Calculated properties

Formula & Symmetry & measured & Method & Computed bandgap energy [eV] \\
\hline
MnIn$_{23}$As$_8$Se$_{23}$Br & Cm & - & r2SCAN+rVV10 & 0.46 \\
Cd$_{21}$NiSe$_{22}$ & P$\bar{1}$ & - & HSE06 & 1.07 \\
Sr$_9$Bi$_2$Te$_6$ & Cmc2$_1$ & - & HSE06 & 1.13 \\
Ag2HgGeTe2S2 & C2 & - & HSE06 & 0.86 \\
pyrochlore-type Sc$_2$Si$_2$O$_7$ & - & - & DD-RSH-CAM & 7.25 \\
Cs3Y6Sb2AsTe6 & P-31m & - & HSE06 & 0.82 \\
Mg$_{23}$SnMo$_8$N$_{32}$ & Cm & - & r2SCANh & 2.03 \\
BiCu4AsI4 & R3m & - & HSE06+D3 & 0.86 \\
Bi$_2$Ge$_2$S$_7$ & P1 & - & r2SCAN+rVV10 & 2.02 \\
Ba$_2$Sr$_3$CaMg$_2$Si$_4$O$_{16}$ & P3m1 & - & HSE06 & 6.72 \\
Li$_3$TaO$_4$ & I$\bar{4}$3m & Li3TaO4 (alloy, Fm-3m): band gap 4.65 eV & HSE06 & 6.14 \\
La$_{10}$Ir$_{23}$ & P$\bar{3}$m1 & - & r2SCAN & 0.00 \\
AgAsO3 & Pnn2 & - & r2SCAN & 0.42 \\
CdZnBe$_2$Te$_4$ & P2$_1$ & - & r2SCAN+rVV10 & 2.26 \\
RbIrO$_3$ & P6$_3$/mmc & - & r2SCAN & 0.32 \\
Hf$_2$Zr$_2$N$_5$H & C2 & - & PBEsol & 0.00 \\